Simulation summary

half-Heusler TiPdGe by SevenNet-0 (machine-learned potential) → mean atomic volume 18 Å³/atom [measured: TiPdGe (P-62m): volume = 15.52 Å³/atom (293 K, diffraction)]
trigonal ordered GaTe0.5S0.5 (No. 156), P3m1-ordered, unlike-pair fraction 17% by r2SCAN+D3(BJ) → mean atomic volume 26 Å³/atom
orthorhombic Mo5CoPd3Pt (No. 25) by DFT-HSE06 → mean atomic volume 15 Å³/atom
tetragonal CsAuO (No. 139) by DFT-HSE06 → mean atomic volume 28 Å³/atom [measured: volume = 26.54 Å³/atom (diffraction)]
trigonal Cr3NbHf2N6 (No. 156) by DFT-PBEsol → mean atomic volume 10 Å³/atom
orthorhombic Au3Ge (No. 59) by DFT (LDA) → mean atomic volume 17 Å³/atom
trigonal ordered Hg0.5Zn0.5Se0.25Te0.75 (No. 156) by DFT-PBEsol → mean atomic volume 30 Å³/atom
hexagonal Mo4GaGeC2 (No. 187), -1.5% strain applied along the [0001] axis by DFT-r2SCAN → mean atomic volume 13 Å³/atom
Ti2ZnGa3 (Cmmm), -0.5% uniaxial strain along [100] by DFT-r2SCAN → mean atomic volume 15 Å³/atom
tetragonal Ba2HFBr2 (No. 115) by r2SCANh → mean atomic volume 25 Å³/atom
orthorhombic AgH2OCl (No. 51), -1% equibiaxial strain in (001) by DFT-r2SCAN → mean atomic volume 14 Å³/atom
hexagonal Ba5Ga5Sn (No. 187), +3.6% equibiaxial strain in (0001) by DFT (LDA) → mean atomic volume 30 Å³/atom
Hf2NbSnS8 (P2/m), +1% uniaxial strain along [001] by rVV10 → mean atomic volume 22 Å³/atom
Ba2Cu2BiSb (P-4m2) by HISS+SOC → mean atomic volume 30 Å³/atom
tetragonal Hf2IrSi2 (No. 127) by PET-OMat-S (machine-learned potential) → mean atomic volume 16 Å³/atom
YNi3B2 (P6/mmm) by SevenNet-0 (machine-learned potential) → mean atomic volume 11 Å³/atom
tetragonal NiPtAuZn (No. 123), magnetic ordering: ferromagnetic by optPBE-vdW → mean atomic volume 15 Å³/atom
tetragonal NiVGe (No. 139) by SevenNet-l3i5 (machine-learned potential) → mean atomic volume 13 Å³/atom
SrCaPd2O6 (Amm2) by MACE-MPA-0 (machine-learned potential) → mean atomic volume 12 Å³/atom
ramsdellite-type titanium dioxide by DFT-HSE06 → mean atomic volume 11 Å³/atom [measured: volume = 11.43 Å³/atom (diffraction)]
monoclinic Pb5HgSe6 (No. 12), +1.5% equibiaxial strain in (001) by DFT-PBEsol → mean atomic volume 28 Å³/atom
tetragonal CoPt3Al12 (No. 123) by DFT-PBEsol → mean atomic volume 14 Å³/atom
monoclinic ordered ZnSn0.75Si0.25P2 (No. 5), +2.4% equibiaxial strain in (001) by DFT-HSE06 → mean atomic volume 23 Å³/atom
Ru2RhNi2Ga5 (R-3m), -0.5% uniaxial strain along [0001] by DFT-r2SCAN → mean atomic volume 13 Å³/atom
IrPd2Ge4 (P-1) by DFT-PBEsol (remark: doubtful: it relaxed to a cell whose proportions differ from the given one's by over 8%) → mean atomic volume 16 Å³/atom
Heusler FeCo2Ge (No. 225), -2% equibiaxial strain in (110) by SOGGA → mean atomic volume 11 Å³/atom
monoclinic Sc2YAlN4 (No. 8) by DFT-PBEsol (remark: doubtful: it relaxed to a cell whose proportions differ from the given one's by over 8%) → mean atomic volume 12 Å³/atom
WMo5Al2 (P-4m2) by DFT-r2SCAN → mean atomic volume 15 Å³/atom
Y3RhAgPdGa3 (P-6), +1.5% uniaxial strain along [11-20] by DFT-r2SCAN → mean atomic volume 20 Å³/atom
VMo2 (P21/m) by DFT-PBEsol → mean atomic volume 15 Å³/atom
ZnCd3S4 (I-42m) by DFT-HSE06 → mean atomic volume 24 Å³/atom
monoclinic Pb3Zn4Se7 (No. 8) by DFT-r2SCAN → mean atomic volume 28 Å³/atom